Crystal & Symmetry & Case & Functional & Result & observed \\
\hline
N & C2/c, No. 15 & ε_[001] = -1%, uniaxial & HSE06+D3(BJ) & calculated smallest direct gap 9.697 eV & N2 (Pa-3): optical gap 8.5 eV (film, 6 K, VUV absorption) \\
Sr$_{3}$Al$_{2}$O$_{6}$ & I4/mmm, No. 139 & biaxially strained by -0.8% in the (001) plane & B3PW91 & calculated smallest direct gap 4.064 eV & unstrained Sr3Al2O6 (Pa-3): band gap 6.3 eV \\
AgAlS$_{2}$ & P3m1, No. 156 & biaxially strained by -1.5% in the (0001) plane & GLLB-SC & calculated smallest direct gap 2.987 eV & unstrained AgAlS2 (I-42d): band gap 3.13 eV (single crystal, room-temperature gap) \\
BeZnS$_{2}$ & P$\bar{4}$m2, No. 115 & at 1.5 gigapascals & PBEsol+D3(BJ) & calculated smallest direct gap 2.989 eV & - \\
HgPb$_{3}$STe$_{3}$ & R3m, No. 160 & - & DFT-HSE06 & calculated smallest direct gap 1.369 eV & - \\
InAlCl$_{6}$ & C2, No. 5 & +1% biaxial (001) strain at constant perpendicular cell length & HSE06+D3 & calculated smallest direct gap 5.338 eV; energy relative to the unstrained cell 0.944 meV/atom; mean in-plane stress, positive in tension 0.746 GPa & - \\
KNaLi$_{2}$Se$_{2}$ & P4mm, No. 99 & - & TASK & calculated smallest direct gap 4.755 eV & - \\
rock-salt GaN & - & ε_[001] = +2%, uniaxial & r²SCAN0 & calculated smallest direct gap 4.928 eV & unstrained GaN (P63mc): band gap 3.34 eV \\
LaBi$_{2}$O$_{4}$Br & P4/mmm, No. 123 & - & DFT-PBEsol & calculated smallest direct gap 1.621 eV & - \\
Ga$_{2}$S$_{2}$Se & Imm2, No. 44 & - & DFT-HSE06 & calculated smallest direct gap 1.848 eV & - \\
LiLuPtSn & F-43m & - & DFT-HSE06 & calculated smallest direct gap 1.626 eV & - \\
GaAsO3 & R3m & - & RS-DDH & calculated smallest direct gap 6.185 eV & - \\